DFT results

## Ta4Ir5As5 in I-4
MACE-MPA-0+D3(BJ) (machine-learned potential) results
remark: without LO-TO splitting
top optical phonon: 209 cm-1

## La2Li2HfZrPt4 in C222
DFT (PBEsol) results
remark: without LO-TO splitting
top optical phonon: 443 cm-1

## Ti$_{2}$CoCuAl$_{4}$ in R$\bar{3}$m
SevenNet-l3i5 (machine-learned potential) results
remark: without LO-TO splitting
top optical phonon: 369 cm-1

## AgSmS2 in R-3m
DFT (PBEsol) results
remark: without LO-TO splitting
top optical phonon: 247 cm-1

## TiCuAl in Imma
DFT (PBEsol) results
remark: without LO-TO splitting
top optical phonon: 499 cm-1

## In$_{2}$Ge$_{2}$O$_{7}$ (indium germanate) in P4$_{3}$2$_{1}$2, on the lattice of Y2Ge2O7
DFT (PBEsol) results
remark: without LO-TO splitting
top optical phonon: 826 cm-1

## HfZr$_{7}$C$_{4}$As in R3m
MACE-MPA-0 (machine-learned potential) results
remark: without LO-TO splitting
top optical phonon: 491 cm-1

## Na$_{2}$PtS$_{2}$ in Immm
optPBE-vdW results
remark: without LO-TO splitting
top optical phonon: 336 cm-1

## C$_{12}$H$_{12}$O$_{4}$ in C2/m, at 3 GPa
rVV10 results
remark: without LO-TO splitting
top optical phonon: 3152 cm-1

## Ga$_{5}$AlN$_{3}$P$_{3}$ in Cm
PET-MAD-S 1.6 (machine-learned potential) results
remark: without LO-TO splitting
top optical phonon: 639 cm-1

## Pb$_{4}$Si$_{7}$C in Pm
PET-OMAD-S (machine-learned potential) results
remark: without LO-TO splitting
top optical phonon: 769 cm-1

## LiNbCl6 in R-3
SevenNet-l3i5 (machine-learned potential) results
remark: without LO-TO splitting
top optical phonon: 350 cm-1

## ScPt$_{2}$Zn$_{2}$ in P4/mmm
r2SCAN meta-GGA results
remark: without LO-TO splitting
top optical phonon: 237 cm-1

## LiLa2AuO2Se2 in P-4m2
MACE-MPA-0+D3(BJ) (machine-learned potential) results
remark: without LO-TO splitting
top optical phonon: 449 cm-1

## Au$_{3}$Ni$_{5}$ in I$\bar{4}$m2
r2SCAN meta-GGA results
remark: doubtful; without LO-TO splitting
top optical phonon: 241 cm-1

## MgGeO$_{2}$ in I4mm
DFT-LDA results
remark: without LO-TO splitting
top optical phonon: 638 cm-1

## KHfS2 in R-3m
DFT (PBEsol) results
remark: without LO-TO splitting
top optical phonon: 334 cm-1

## Pd2CuSn in P4/mmm, at 6 GPa
rev-vdW-DF2 results
remark: without LO-TO splitting
top optical phonon: 219 cm-1

## InGaSe2 in P4/mmm
DFT (PBEsol) results
remark: without LO-TO splitting
top optical phonon: 166 cm-1

## Ag$_{2}$InAsS$_{4}$ in I$\bar{4}$
SevenNet-0+D3(BJ) (machine-learned potential) results
remark: without LO-TO splitting
top optical phonon: 272 cm-1

## MnCo$_{3}$Te$_{2}$Se$_{2}$ in Cmm2
SevenNet-l3i5 (machine-learned potential) results
remark: without LO-TO splitting
top optical phonon: 311 cm-1

## Zr$_{3}$Ti$_{3}$Sn$_{2}$Ge in P$\bar{6}$2m
PET-OMat-S (machine-learned potential) results
remark: without LO-TO splitting
top optical phonon: 299 cm-1

## Ga$_{2}$BN$_{3}$ in Imm2, at 7.5 GPa
DFT (PBEsol) results
remark: without LO-TO splitting
top optical phonon: 950 cm-1

## C$_{4}$H$_{12}$F$_{4}$O$_{2}$Se$_{2}$Sn$_{2}$ in P$\bar{1}$, at 2 GPa
rVV10 results
remark: without LO-TO splitting
top optical phonon: 3106 cm-1

## Au$_{7}$Pt in I4/mmm
PET-OMat-S (machine-learned potential) results
remark: without LO-TO splitting
top optical phonon: 145 cm-1

## ZnWSe4 in P2/c
PET-OMAD-S (machine-learned potential) results
remark: without LO-TO splitting
top optical phonon: 265 cm-1

## Cu$_{2}$CdGeSe$_{2}$Te$_{2}$ in C2
MACE-MPA-0 (machine-learned potential) results
remark: without LO-TO splitting
top optical phonon: 218 cm-1

## C$_{6}$H$_{18}$Si$_{2}$Po in C2/c
PET-MAD-S 1.6+D3(BJ) (machine-learned potential) results
remark: without LO-TO splitting
top optical phonon: 3109 cm-1

## LuSc$_{2}$ZnN in P4/mmm
HISS results
remark: without LO-TO splitting
top optical phonon: 475 cm-1

## BeHg$_{2}$Se$_{2}$Te in P3m1
MACE-MPA-0 (machine-learned potential) results
remark: without LO-TO splitting
top optical phonon: 494 cm-1

## 21H-silicon carbide
DFT (PBEsol) results
remark: without LO-TO splitting
top optical phonon: 950 cm-1
observed: SiC (3C (zinc blende), F-43m): highest zone-centre phonon 797.5 cm⁻¹ (292 K, FTIR reflectance)

## LiSc$_{2}$CSn in P4/mmm
PET-OMAD-S (machine-learned potential) results
remark: without LO-TO splitting
top optical phonon: 555 cm-1